Q: What does r²SCAN give for IrAlCu2 (space group P4mm)?
A: The volume is 12.6 Å³ per atom.

Q: What does LAK give for Heusler HfPd2Al (space group Fm-3m)?
A: The volume is 16.9 Å³ per atom.

Task: estimate the PBEsol result for ordered Hf0.5Ti0.5Ag2Al (space group P-6m2).
Answer: volume 17.4 Å³ per atom

Task: estimate the SevenNet-l3i5 (machine-learned potential) result for BaSnS3 (space group C2/m).
Answer: volume 26.8 Å³ per atom

Q: What does r2SCAN+rVV10 give for ordered Sn0.75Ge0.25O (space group Pm)?
A: The volume is 18.7 Å³ per atom.

Q: What does optB88-vdW give for CaTiPt2Ge (space group I-4m2)?
A: The volume is 19.5 Å³ per atom.

Q: What does PBEsol give for YLuAgO2 (space group I4mm)?
A: The volume is 17.1 Å³ per atom.

Task: estimate the HISS result for Cd2Sn2P3Sb (space group C2) (+1.5% biaxial strain in the (010) plane).
Answer: volume 27.4 Å³ per atom

Q: What does rVV10 give for ordered TiSSe0.5Te0.5 (space group P3m1)?
A: The volume is 22.2 Å³ per atom.

Task: estimate the PET-MAD-S 1.6 (machine-learned potential) result for Ga2Al2N3As (space group P3m1) (at 5 GPa).
Answer: volume 12.7 Å³ per atom

Q: What does r²SCAN give for HgBe3Se4 (space group P-43m)?
A: The volume is 20.0 Å³ per atom.

Q: What does CAM-B3LYP give for ordered In0.4Al0.6As (space group I-4m2) (at 1 GPa)?
A: The volume is 24.5 Å³ per atom.

Q: What does r²SCAN give for Zr3TaNi2 (space group Fmm2)?
A: The volume is 17.4 Å³ per atom.

Q: What does PET-MAD-S 1.6 (machine-learned potential) give for In5GaP6 (space group P31m)?
A: The volume is 24.7 Å³ per atom.

Q: What does MEAM (force field) give for 6H-silicon carbide (space group P63mc) (ε_biax = +0.8% in the (0001) plane)?
A: The volume is 10.5 Å³ per atom.
In the lab, unstrained SiC (6-layer polytype, P63mc) shows a volume of 10.36 Å³/atom (diffraction).

Q: What does MS0 give for RbH2PO3S (space group Cm)?
A: The volume is 15.7 Å³ per atom.

Q: What does MACE-MPA-0+D3(BJ) (machine-learned potential) give for ordered ZrTa0.5Nb2.5Se6 (space group P1)?
A: The volume is 23.0 Å³ per atom.

Q: What does r²SCAN give for LiAg3I4 (space group I-42m)?
A: The volume is 34.8 Å³ per atom.

Task: estimate the PBEsol result for Cu2ZnSnSeTe3 (space group Cm) (ε_biax = +2% in the (001) plane).
Answer: volume 26.9 Å³ per atom

Task: estimate the MACE-MPA-0 (machine-learned potential) result for In4Al3As2Sb5 (space group R3m) (+2% [0001] uniaxial strain).
Answer: volume 31.7 Å³ per atom

Q: What does r²SCAN give for CsAuO2 (space group Cmcm)?
A: The volume is 24.7 Å³ per atom.

Task: estimate the r²SCAN result for pyrite-type magnesium ditelluride.
Answer: volume 29.6 Å³ per atom
Experiment gives MgTe2 (Pa-3) a volume of 28.89 Å³/atom (diffraction).

Task: estimate the HSE06 result for ZrPd2Au (space group I4/mmm) (at 10 GPa).
Answer: volume 15.8 Å³ per atom

Q: What does HSE06 give for SrSe3 (space group Pc)?
A: The volume is 29.2 Å³ per atom.

Task: estimate the HSE06 result for bismuth oxyselenide (space group I4/mmm).
Answer: volume 18.4 Å³ per atom
Measurements on it find a volume of 18.49 Å³/atom (diffraction).

Q: What does HISS give for ordered Cd0.25Zn0.75Te0.25Se0.75 (space group Pm)?
A: The volume is 25.4 Å³ per atom.

Task: estimate the MS1 result for ordered Y2NBr1.5Cl1.5 (space group Cm).
Answer: volume 26.3 Å³ per atom

Task: estimate the HSE06+D3(BJ) result for BaBi2O4 (space group C2/m) (at 6 GPa).
Answer: volume 16.2 Å³ per atom

Q: What does PET-OMat-S (machine-learned potential) give for ordered HgGe0.5Si0.5As2 (space group I-4) (-2% [001] uniaxial strain)?
A: The volume is 25.7 Å³ per atom.

Q: What does r²SCAN give for strontium superoxide (space group C2/c)?
A: The volume is 12.4 Å³ per atom.

Task: estimate the optPBE-vdW result for ZnIr2Sn2 (space group C2/m).
Answer: volume 19.0 Å³ per atom

Q: What does r²SCAN give for Ga7P2As2Sb3 (space group I-4m2)?
A: The volume is 24.5 Å³ per atom.